Calculated properties

PBEsol gives KTiSe2 (space group C2/c) (on the lattice of RbTiSe2) a net moment of 0.2 μB/atom.
MACE-MPA-0 (machine-learned potential) predicts that Ba1 In1 Mn4 O7 (space group F-43m) has a volume of 15 Å³/atom.
PBEsol predicts that ordered Al2Se2Te0.5S0.5 (space group Pmm2) (+3% (100) biaxial strain, out-of-plane dimension fixed) has an energy relative to the unstrained cell of 9.011 meV/atom and a mean in-plane stress, positive in tension of 1.738 GPa.
SevenNet-0 (machine-learned potential) gives C1 Mo3 N3 Nb1 (space group P3m1) (under biaxial strain of +2.4% in the (0001) plane) an energy relative to the unstrained cell of 18.38 meV/atom and a mean in-plane stress, positive in tension of 10.70 GPa.
PBEsol predicts that Co10 Fe1 Ni1 (space group Pmm2) (under an applied pressure of 5 GPa) has a volume of 10 Å³/atom.
HSE06+D3 gives C4H12Cl6O4Ta2 (space group P-1) a density of 2.979 g/cm³, a mean distance to the nearest neighbour of 1.458 Å, a lattice constant a of 6.438 Å, a lattice constant b of 7.044 Å, a lattice constant c of 9.148 Å and a mean distance from the Cl site to its first shell of neighbours of 2.405 Å. Experiment gives it a = 8.17, b = 9.062, c = 10.634 Å (100 K, X-ray diffraction, on the paper's own axes).
PBEsol gives ordered Cs0.5K0.5ZnSb0.75P0.25 (space group Cm) (remark: doubtful: the gap is so narrow that the bands may be crossed or inverted) a computed smallest direct gap of 0.089 eV.
MACE-MPA-0 (machine-learned potential) gives B4 Fe1 Ni3 (space group Pmm2) an energy of formation of -0.2 eV/atom.
PBEsol predicts that Mo1 Nb6 Ru1 (space group I4/mmm) (+2.4% shear, axes [110] and [001]) has a computed band gap of 0.0 eV.
PBEsol predicts that Ag1 Cs3 K2 Sb2 (space group R-3m) (under biaxial strain of -3.6% in the (10-10) plane) has a volume of 38 Å³/atom.
r2SCAN gives Bi1 Ga2 O8 Sb1 (space group Immm) a transverse speed of sound in a polycrystal of 3.608 km/s and an elastic Debye temperature of 534.5 K.
PET-OMat-S (machine-learned potential) predicts that Cr1 W1 Zr10 (space group P-1) has a lowest optical phonon at the zone centre (negative if imaginary) of 47.16 cm⁻¹.
AM05 gives Mn1 Nb4 Ru1 (space group Amm2) a density of states within about 0.4 eV of the Fermi level of 0.760 states/eV per atom.
r2SCAN predicts that Se4 V1 Zn2 (space group I-4) has a net moment of 0.1 μB/atom.
r²SCAN+SOC gives Ag2 Co2 In3 Sb3 (space group P3m1) (uniaxial strain ∥ [1-100]: -3.6%) a volume of 21 Å³/atom.
TPSS predicts that zinc silicate phase II (uniaxial strain ∥ [001]: -3%) has a hole mass (harmonic mean over directions) of 2.677 m_e.
PBEsol gives Ba1 O6 Rh1 Sb1 (space group P-31c) (in the unit cell of BaRhBiO6) a net moment of 0.2 μB/atom.
PBEsol gives In2 Pd3 Sc1 (space group P4/mmm) an energy of formation of -0.7 eV/atom.
PET-OMat-S (machine-learned potential) predicts that ordered Ba2.5Sr0.5LaIn4 (space group I4/mmm) (+2% (100) biaxial strain, out-of-plane dimension fixed) has an energy relative to the unstrained cell of 6.379 meV/atom and a mean in-plane stress, positive in tension of 1.346 GPa.
r2SCAN gives Au3Cd (space group I4/mmm) (-2% uniaxial strain along [110]) a density of states within about 0.2 eV of the Fermi level of 0.278 states/eV per atom, a mean Fermi velocity of 13.67 10⁵ m/s, an energy relative to the unstrained cell of 2.193 meV/atom and a uniaxial stress, positive in tension of -1.822 GPa.
optPBE-vdW gives Co3 Cu4 Pt1 (space group P2/m) a net moment of 0.6 μB/atom.
EAM (force field) predicts that Ag3 Cu4 Ni1 (space group Pmm2) has a lowest optical phonon at the zone centre (negative if imaginary) of 85.71 cm⁻¹.
r2SCAN predicts that Al3 As4 B1 (space group Cm) (remark: doubtful: two programs disagree under PBEsol) has a volume of 20 Å³/atom.
HISS predicts that Cu3Au-type Pt3Ge has a bulk modulus of 246 GPa.